Simulation summary

With DFT-r2SCAN, we obtain for CaGaAsO (P63mc) (remark: doubtful: two programs disagree under PBEsol) a mean electronic relative permittivity of 6.901, a long-wavelength refractive index (mean over directions) of 2.627 and a birefringence (extraordinary less ordinary index) of -0.574.
With DFT-PBEsol, we obtain for BaSr₂CaSe₄ (P2/m) a mean electronic relative permittivity of 5.572 and a long-wavelength refractive index (mean over directions) of 2.361.
Calculations on CuScAl₄O₈ (R3m) with DFT-PBEsol (remark: doubtful) yield a mean electronic relative permittivity of 4.176 and a long-wavelength refractive index (mean over directions) of 2.043.
Calculations on Na₃LiBe₂S₄ (Cm) with DFT-PBEsol yield a mean electronic relative permittivity of 4.213 and a long-wavelength refractive index (mean over directions) of 2.053.
With r²SCAN+D4, we obtain for Ba₂La₄SO₇ (R3m) a mean electronic relative permittivity of 3.959, a long-wavelength refractive index (mean over directions) of 1.990 and a birefringence (extraordinary less ordinary index) of 0.035.
Calculations on Cs5AgO2Te (P4/mmm) with r²SCAN+D4 yield a mean electronic relative permittivity of 3.472 and a long-wavelength refractive index (mean over directions) of 1.863.
With DFT-r2SCAN, we obtain for BaCa₈AsP₅ (P1) a mean electronic relative permittivity of 6.360 and a long-wavelength refractive index (mean over directions) of 2.522.
Calculations on BaTlSb (Cmc2₁) with DFT-PBEsol (remark: doubtful) yield a mean electronic relative permittivity of 14.62 and a long-wavelength refractive index (mean over directions) of 3.824.
Calculations on LiICl2 (P63/mmc) with DFT-r2SCAN (remark: doubtful) yield a mean electronic relative permittivity of 3.664 and a long-wavelength refractive index (mean over directions) of 1.914.
Calculations on GaAl₄As₂P₃ (I-4m2) with DFT-PBEsol (remark: doubtful) yield a mean electronic relative permittivity of 9.410 and a long-wavelength refractive index (mean over directions) of 3.068.
Calculations on MgSeO₄ (I-4) (+1.5% (001) biaxial strain, out-of-plane dimension fixed) with r²SCAN+D4 yield a mean electronic relative permittivity of 2.079, a long-wavelength refractive index (mean over directions) of 1.442 and a birefringence (extraordinary less ordinary index) of 0.003.
Calculations on MgZnS₂ (I-42d) (P = 2 GPa) with r²SCAN+D3(BJ) yield a mean electronic relative permittivity of 4.518, a long-wavelength refractive index (mean over directions) of 2.126 and a birefringence (extraordinary less ordinary index) of 0.015.
Calculations on Na₂LiPSe₄ (I-4) with AM05 yield a mean electronic relative permittivity of 5.054 and a long-wavelength refractive index (mean over directions) of 2.248.
Calculations on Ca₂Zr₂PbGeO₁₀ (P1) with DFT-r2SCAN yield a mean electronic relative permittivity of 4.189 and a long-wavelength refractive index (mean over directions) of 2.047.
With DFT-r2SCAN, we obtain for spinel Ge₃N₄ a mean electronic relative permittivity of 6.312, a long-wavelength refractive index (mean over directions) of 2.512 and a birefringence (extraordinary less ordinary index) of 0.000. In experiments on Ge3N4 (Fd-3m), the refractive index is 2.4 (Brillouin scattering combined with laser ultrasonics).
With DFT-PBEsol, we obtain for BaAgO₂ (C2/m) (in the SrAgO₂ lattice) (remark: doubtful) a mean electronic relative permittivity of 8.160 and a long-wavelength refractive index (mean over directions) of 2.857.
With DFT-PBEsol, we obtain for Mg3CdS4 (P-43m) a mean electronic relative permittivity of 4.563, a long-wavelength refractive index (mean over directions) of 2.136 and a birefringence (extraordinary less ordinary index) of 0.000.
Calculations on Sr₂Ca₄TeSe₅ (C2) with DFT-r2SCAN yield a mean electronic relative permittivity of 5.099 and a long-wavelength refractive index (mean over directions) of 2.258.
With r²SCAN+D3(BJ)-ATM, we obtain for Cs2Rb2OIBr (I4mm) a mean electronic relative permittivity of 2.769 and a long-wavelength refractive index (mean over directions) of 1.664.
Calculations on Li₂CdSiSeSTe₂ (Cm) with DFT-PBEsol (remark: doubtful) yield a mean electronic relative permittivity of 6.574 and a long-wavelength refractive index (mean over directions) of 2.564.
Calculations on Pb2CaS3 (P-3m1) with DFT-PBEsol (remark: doubtful) yield a mean electronic relative permittivity of 9.750, a mean lattice thermal conductivity at 300 K of 1.869 W/(m K), a lattice thermal conductivity across the c axis at 300 K of 1.915 W/(m K), a lattice thermal conductivity along the c axis at 300 K of 1.776 W/(m K), a mean lattice thermal conductivity at 300 K with a single isotope of each element of 1.872 W/(m K) and a long-wavelength refractive index (mean over directions) of 3.123.
Calculations on K₃NbSeTe₃ (R3m) with r²SCAN+D3(BJ) yield a mean electronic relative permittivity of 4.949 and a long-wavelength refractive index (mean over directions) of 2.224.
Calculations on Ga2Te5 (I4/m) (+1.2% uniaxial strain along [001]) with r²SCAN+D4 yield a mean electronic relative permittivity of 12.05 and a long-wavelength refractive index (mean over directions) of 3.471.
Calculations on MgZnCd₂Te₄ (Cm) ((010)-plane biaxial strain: +3%) with DFT-PBEsol (remark: doubtful) yield a mean electronic relative permittivity of 8.166 and a long-wavelength refractive index (mean over directions) of 2.858.
Calculations on Ag₂MgHgF₆ (R-3) with DFT-PBEsol (remark: doubtful) yield a mean electronic relative permittivity of 3.434 and a long-wavelength refractive index (mean over directions) of 1.853.
With DFT-r2SCAN, we obtain for BaSrMoWO₈ (I-4m2) a mean electronic relative permittivity of 2.963, a long-wavelength refractive index (mean over directions) of 1.721 and a birefringence (extraordinary less ordinary index) of 0.096.
Calculations on Bi₂ZrO₅ (Cmc2₁) with r²SCAN+D3(BJ) yield a mean electronic relative permittivity of 4.784 and a long-wavelength refractive index (mean over directions) of 2.187.
Calculations on MoW3N8 (P-6m2) with DFT-PBEsol yield a mean electronic relative permittivity of 13.98 and a long-wavelength refractive index (mean over directions) of 3.739.
Calculations on Ba₂SrCdS₄ (Cmmm) with DFT-PBEsol (remark: doubtful) yield a mean electronic relative permittivity of 5.884 and a long-wavelength refractive index (mean over directions) of 2.426.
Calculations on Ag₂LiInBr₂Cl₄ (P1) with r²SCAN+D4 yield a mean electronic relative permittivity of 3.564 and a long-wavelength refractive index (mean over directions) of 1.888.
With DFT-PBEsol, we obtain for CaPbSe₂ (P4/mmm) (in the SrPbSe₂ lattice) (remark: doubtful) a mean electronic relative permittivity of 12.38 and a long-wavelength refractive index (mean over directions) of 3.518.
Calculations on CaCdAsH (P6₃mc) (uniaxial strain ∥ [11-20]: +1.5%, transverse dimensions constant) with GAM (remark: doubtful) yield a mean electronic relative permittivity of 9.345 and a long-wavelength refractive index (mean over directions) of 3.057.